{"formula": "CuO", "sg": "P4₂/mmc", "case": "N_O center, with 6.25% nitrogen", "xc": "r2SCAN", "average DOS within approximately ±0.4 eV of the Fermi level [states/eV per atom]": 0.534}
{"formula": "PbCdSe₂", "sg": "R-3m", "xc": "RPBE", "directional harmonic mean hole mass ⟨1/mh*⟩⁻¹ [m_e]": 0.421}
{"formula": "Sc3BiO4S2", "sg": "Amm2", "xc": "WC", "remark": "doubtful: it includes the strain energy of another functional's geometry", "formation energy from the elements [eV per atom]": -2.47}
{"formula": "Ca₄PSbO", "sg": "I4mm", "xc": "r2SCAN", "electron effective mass [m_e]": 0.27}
{"formula": "TaVN2", "sg": "P-6", "xc": "SevenNet-l3i5 (machine-learned potential)", "c44 [GPa]": 102.0}
{"formula": "SnGe", "sg": "P6₃mc", "xc": "rev-vdW-DF2", "remark": "doubtful", "average DOS within approximately ±0.2 eV of the Fermi level [states/eV per atom]": 0.042}
{"formula": "VF2", "sg": "P42/mnm", "xc": "CHGNet 0.3.0 (machine-learned potential)", "cell volume per atom [A^3/atom]": 13.2, "expt.": "volume 12.44 Å³/atom (diffraction)"}
{"formula": "Rh2Ni3Al10", "sg": "P4/mmm", "case": "neutral Ni-on-Rh antisite, 30-atom cell", "xc": "r²SCAN+rVV10", "average DOS within approximately ±0.4 eV of the Fermi level [states/eV per atom]": 0.408}
{"formula": "Sn₂Pt₂S₇Se", "sg": "Cm", "xc": "PBEsol", "remark": "doubtful: it includes the strain energy of another functional's geometry", "formation energy from the elements [eV per atom]": -0.41}
{"formula": "WMoSe₂Te₂", "sg": "P3m1", "xc": "rev-vdW-DF2", "calculated largest energy gap near the Fermi level [eV]": 0.508, "calculated electronic gap between occupied and empty levels [eV]": 0.508}
{"formula": "Al₃BN₄", "sg": "Cmc2₁", "case": "Alᵢ⁰ center, 32 atoms/cell", "xc": "r2SCAN", "maximum host-atom displacement Δr_max [Å]": 0.933}
{"formula": "CsTlClI", "sg": "P4mm", "case": "(110)-oriented surface, t_film = 13.7 Å", "xc": "PBEsol", "electron affinity (EA) [eV]": 2.01}
{"formula": "Al3As2Sb", "sg": "I-4m2", "xc": "PBEsol", "remark": "doubtful", "orientationally averaged electronic relative permittivity εr,∞": 10.61, "long-wavelength refractive index n∞ averaged over polarisation directions": 3.257}
{"formula": "anatase-type ZrO2", "sg": "I41/amd", "case": "P substituting for O, 1 in 20", "xc": "r2SCAN", "calculated largest energy gap near the Fermi level [eV]": 1.210, "calculated electronic gap between occupied and empty levels [eV]": 1.210, "expt.": "undoped ZrO2 (P21/c): band gap 5.5 eV"}
{"formula": "Hf₃Zr₂CN₄", "sg": "Cm", "case": "V_Hf⁰ center (site 2 of 3), 30 atoms/cell", "xc": "PBEsol", "average outward movement of the atoms coordinating the defect site [Å]": 0.107, "maximum host-atom displacement Δr_max [Å]": 0.147}
{"formula": "CdSiS3", "sg": "P3m1", "case": "sheet, 1 layer", "xc": "LDA", "density of states at the Fermi energy [states/eV per atom]": 0.314}
{"formula": "α-Ga₂O₃", "sg": "R-3c", "case": "As_O center, with 8.33% arsenic", "xc": "r2SCAN", "a [Å]": 5.110, "c-axis length [Å]": 14.33, "mean dopant-site bond length (CN = 4) [Å]": 2.460, "relative variation of the volume per atom [%]": 11.14}
{"formula": "monoclinic GaAlO₃", "sg": "C2/m", "case": "(100)-oriented surface, t_film = 17.5 Å", "xc": "LDA", "ionisation energy [eV]": 7.15}
{"formula": "SrNbO₃", "sg": "Pnma", "xc": "PBEsol", "cell volume per atom [A^3/atom]": 12.9, "expt.": "volume 13.07 Å³/atom (diffraction)"}
{"formula": "InBP₂", "sg": "P3m1", "case": "In_B⁰ center, pure-element reservoirs, 36-atom supercell", "xc": "r2SCAN", "E_form [eV]": -1.29}
{"formula": "LaZnPO", "sg": "P4/nmm", "case": "V_O⁰ center, biaxially strained by -2.4% in the (001) plane (ordered-cell indices), supercell of 32 atoms", "xc": "PBE", "average outward movement of the atoms coordinating the defect site [Å]": 0.122, "maximum host-atom displacement Δr_max [Å]": 0.138}
{"formula": "Si", "case": "(110)-oriented surface, 7.7 Å film with H-terminated surfaces", "xc": "LDA", "surface energy referenced to the bulk and molecular H₂ [J m-2]": 0.039}
{"formula": "CdSnAs₂", "sg": "R-3m", "case": "As_Sn⁰ center, 28 atoms/cell", "xc": "r2SCAN", "average outward movement of the atoms coordinating the defect site [Å]": -0.091, "maximum host-atom displacement Δr_max [Å]": 0.094}
{"formula": "fluorite-type CoSi₂", "case": "Coᵢ⁰ center, in the silicon-rich limit, using a cell of 24 atoms", "xc": "BLYP", "remark": "doubtful: it includes the strain energy of another functional's geometry", "E_form [eV]": 1.28}